At the r²SCAN level, Zr3SnO8 (I-42m) shows an O 2p orbital occupancy per atom of 4.9 and an oxygen 2p band centre (filled states only, valence band top at zero) of -2.10 eV.
According to r²SCAN, BaScIO6 (P312) has a modulus of the scandium nuclear quadrupole coupling e²Qq/h of 16.3 MHz, a highest Sc NQR frequency of 3.50 MHz, a main component V_zz of the EFG tensor at I of 0.39 ×10²¹ V/m², an I-site field-gradient asymmetry parameter of 0.00, a modulus of the iodine nuclear quadrupole coupling e²Qq/h of 6.47 MHz and a highest I NQR frequency of 1.94 MHz.
At the r²SCAN level, Ti5NbAl6 (Immm) shows a magnetic moment on the niobium atom of 0.22 Bohr magnetons.
Measurements on AuVS2 (P63/mmc) find a volume of 16.49 Å³/atom (diffraction). According to r²SCAN, AuVS2 (P6_3/mmc) has a volume of 17.2 Å^3/atom.
According to r2SCAN+U, CaNiP4O12 (C2/c) has a mean atoms-in-molecules (AIM) basin volume for Ca of 11.8 Å³, a mean atoms-in-molecules (AIM) basin volume for Ni of 8.8 Å³, a mean atoms-in-molecules (AIM) basin volume for P of 2.9 Å³ and a mean atoms-in-molecules (AIM) basin volume for O of 16.0 Å³.
According to r2SCAN+rVV10, Ag5Sn2Se7 (C2) has a DOS at E_F of 0.43 per eV per atom.
At the r2SCAN shifted to the HSE06 gap level, yttrium dititanate (P2_1) shows a direct optical absorption onset E_onset at 1 μm⁻¹ of 4.81 eV, a computed onset–gap separation (E_onset − E_gap) of 0.08 eV, a direct optical absorption onset E_onset at 10 μm⁻¹ of 5.13 eV, an absorption coefficient at 589 nm from direct transitions of 0.00 per μm and an ideal solar cell efficiency for a 0.5 μm thick absorber with direct absorption only of 0.0 %.
At the r2SCAN+rVV10 shifted to the HSE06 gap level, Cs2SnS14 (P21/c) shows a n_∞ of 2.26, a high-frequency relative permittivity of 5.10, an index of refraction at 589 nm of 2.43, a long-wavelength Δn of 0.049, a birefringence at a wavelength of 589 nm of 0.075 and a direct optical absorption onset E_onset at 1 μm⁻¹ of 2.50 eV.
According to r²SCAN, Ta3Nb4Ru (P4/mmm) has a minimum Nb–Ru interatomic distance of 2.78 Å and a minimum Ta–Nb interatomic distance of 2.82 Å.
At the r2SCAN+U level, LiCr(PO4)(OH) (P-1) shows a m_e* of 3.30 m0.
At the r²SCAN level, K3ReO4 (I-42m) shows a mean atoms-in-molecules (AIM) basin volume for K of 19.8 Å³, a mean atoms-in-molecules (AIM) basin volume for Re of 19.3 Å³ and a mean atoms-in-molecules (AIM) basin volume for O of 17.2 Å³.
According to r²SCAN, HfTiMnCo (P4mm) has a product of resistivity and electron mean free path along the least favourable axis of 30.8 ×10⁻¹⁶ Ω m².